Calculated properties

* Fe3Ge2 (R-3m, rhombohedral), uud state: TASK density of states within about 0.2 eV of the Fermi energy 0.592 states/eV per atom, degree of spin polarisation around E_F 1.66 %, largest on-site spin moment 2.569 μB
* PdAgSn6 (R-3, rhombohedral): DFT (PBEsol) formation energy -0.10 eV per atom
* trigonal Se (P3_121, trigonal), under uniaxial strain of +3% in the [11-20] direction: rev-vdW-DF2 (remark: without LO-TO splitting) top zone-centre optical mode 200 cm⁻¹ [experiment: unstrained Se (trigonal, P3121): highest zone-centre phonon = 233 cm⁻¹ (vibrational spectroscopy)]
* RuFe2AlC (P4/mmm, tetragonal), uud state: WC density of states within about 0.4 eV of the Fermi energy 0.900 states/eV per atom, degree of spin polarisation around E_F -12.57 %, largest on-site spin moment 1.083 μB
* CaCr2In4 (I4/mmm, tetragonal): DFT (PBEsol) (remark: not the ground state) magnetic moment per atom 0.93 Bohr magnetons per atom
* Bi2YS4Cl (C2/m, monoclinic): r2SCAN meta-GGA formation energy -1.17 eV per atom
* Hg2Zn3Se4Te (R3m, rhombohedral): SevenNet-l3i5 (machine-learned potential) formation energy -0.44 eV per atom
* C4H7BrClNS2 (Cc, monoclinic): DFT (PBEsol) (remark: doubtful) electron effective mass 4.45 m₀
* Fe6IrGa (R-3m, rhombohedral): HSE06 hybrid DFT formation energy -0.19 eV per atom
* TiRe3S4Se4 (P3m1): r²SCAN+D3(BJ) crystal density 7.464 g cm⁻³, nearest-neighbor distance averaged over all atoms 2.433 Å, a-axis lattice constant 3.325 Å, cell length c 24.42 Å, mean distance d_avg of the 6 nearest atoms from the Re site 2.450 Å
* Zr4Cu3 (I4/mmm, tetragonal), in the Ti4Cu3 lattice: r2SCAN meta-GGA density of states within about 0.2 eV of the Fermi energy 0.503 states/eV per atom
* CuGaSiTe4 (I-4, tetragonal): HSE06 hybrid DFT bulk modulus K 32 GPa
* MoRuCo (Amm2, orthorhombic): MACE-MPA-0 (machine-learned potential) frequency of the lowest Γ-point optical mode (negative values denote imaginary frequencies) 93.24 cm⁻¹
* Hg2Cd3Se4Te (Imm2, orthorhombic): mBEEF (remark: doubtful: it includes the strain energy of another functional's geometry) formation energy -0.48 eV per atom
* Ag4Pt4Bi (I4/mmm, tetragonal): HSE06 hybrid DFT formation energy -0.02 eV per atom
* Sr2AgAuO4 (C2/m, monoclinic): DFT (PBEsol) frequency of the lowest Γ-point optical mode (negative values denote imaginary frequencies) 67.22 cm⁻¹